Computed values

formula  symmetry  experiment  theory  remark  result
HfTaRe(011)  Imma  -  r²SCAN  -  work function 3.0 eV
Sm4IrTl  F-43m  -  isotropic Eliashberg theory in r²SCAN  -  superconducting temperature by isotropic Eliashberg theory 0.9 K
MoGa₁₂  Im3̄m  -  r²SCAN  -  density 6.73 g/cm³; energy above competing phases 28 meV/atom; cohesive energy 3.09 eV/atom; states at Fermi level 0.14 per eV per atom
VIrBe₄  F4̄3m  -  PBEsol  -  formation energy -0.5 eV per atom
Hf2Te  C2/m  -  r²SCAN  -  formation energy -0.6 eV per atom
PrPdSn  Pnma  volume = 23.26 Å³/atom (diffraction)  r²SCAN  -  volume 24 Å³ per atom
In2AlP3  I-4m2  -  a thermal average over PBEsol's bands (fitted to HSE06's)  -  electrons' conductivity mass on HSE06's bands 0.154 mₑ
CaH₄P₂O₈ (calcium dihydrogen phosphate)  P1̄  -  the Bethe-Salpeter equation for an X-ray absorption spectrum (on r²SCAN's bands)  at one of P's 2 sites  cross-section at the first peak of the P K edge by the Bethe-Salpeter equation 1.03 Mb
orthorhombic Ag₃Sn  -  -  r²SCAN  -  bulk modulus 90 GPa
Mg4CdSe5  P3m1  -  r²SCAN+rVV10  -  bulk modulus 51 GPa
2H-tungsten telluride  -  -  r²SCAN+D4  -  magnetic moment 0.0 μB per atom
ZnAl2Te4  I-4  -  Boltzmann equation in r²SCAN  -  share of the lattice thermal conductivity that is tunnelling between modes at 300 K by the Boltzmann equation in r2SCAN 0.59 %; ratio of the lattice thermal conductivity in r2SCAN at 300 K in the best direction to that in the worst 1.09; lattice thermal conductivity in r2SCAN at 300 K in the worst direction 6.00 W/(m K); mean width of the phonons, as a share of their frequency, in r2SCAN at 300 K 0.7 %; mean lattice thermal conductivity at 300 K by the Boltzmann equation in r2SCAN 6.19 W/(m K)